Computed values

formula, symmetry, case, method, remark, result, expt.
tetragonal Cu2CN2, I4/mmm, "ε_biax = -2.25% in the (100) plane, all other strains zero", MACE-MPA-0 (machine-learned potential), -, E_strained − E_unstrained -1.604 meV per atom; mean in-plane stress (negative in compression) -3.886 GPa, -
tetragonal Cu2Sn3CdO6, P4mm, -, r²SCAN+rVV10, doubtful, largest atomic spin magnetic moment 0.217 μB, -
trigonal InBNSb, P3m1, +2.4% isotropic strain within the (0001) plane, DFT-PBEsol, -, volume per atom 17.9 Å^3/atom, -
rhombohedral ordered Ge0.5Si2.5N4, R-3m, +1.5% isotropic strain within the (0001) plane, DFT-PBEsol, -, length of lattice vector a 5.611 Å; lattice constant c 13.55 Å; density ρ 4.382 g/cc; average nearest-neighbour interatomic distance 1.835 Å; shortest bond length from Si to its first coordination sphere 1.800 Å; distance from silicon to the furthest atom in its first coordination sphere 1.927 Å, -
Hf4ZrC5, R-3m, "+2% biaxial strain in the (0001) plane, other dimensions held", DFT-PBE, -, average nearest-neighbour interatomic distance 2.358 Å; shortest bond length from C to its first coordination sphere 2.354 Å; distance from carbon to the furthest atom in its first coordination sphere 2.378 Å, -
orthorhombic NiCoTi2Ge2, Pmn2_1, -1.2% isotropic strain within the (001) plane, DFT-r2SCAN, -, computed band gap Eg 0.00 eV, -
orthorhombic ordered Sc0.5In0.5N, Imma, -, DFT-PBEsol, -, me* 0.15 m_e, -
monoclinic ordered Cd0.25Zn0.75S0.75Se0.25, Pm, +0.5% isotropic strain within the (001) plane, HSE06@PBE, -, computed band gap Eg 2.69 eV, -
cubic GaAuRb2H6, Fm-3m, -, MS2, doubtful: it includes the strain energy of another functional's geometry, formation energy per atom 0.00 eV/atom, -
orthorhombic ordered In0.5Ga0.5Se0.25Te0.75, Fmm2, uniaxial [010] strain of +3%, DFT-PBE, -, E_strained − E_unstrained 2.177 meV per atom; uniaxial stress (tension positive) 0.784 GPa, -
quartz-type boron orthophosphate, -, -, SevenNet-0 (machine-learned potential), -, volume per atom 10.0 Å^3/atom, volume 9.48 Å³/atom (diffraction)
orthorhombic ordered Ga0.5Al0.5BAs2, Pmm2, -, rVV10, -, density ρ 3.801 g/cc; average nearest-neighbour interatomic distance 2.072 Å; length of lattice vector a 3.691 Å; lattice parameter b 7.457 Å; lattice constant c 6.634 Å; mean radius of the first coordination shell around the arsenic site 2.027 Å, -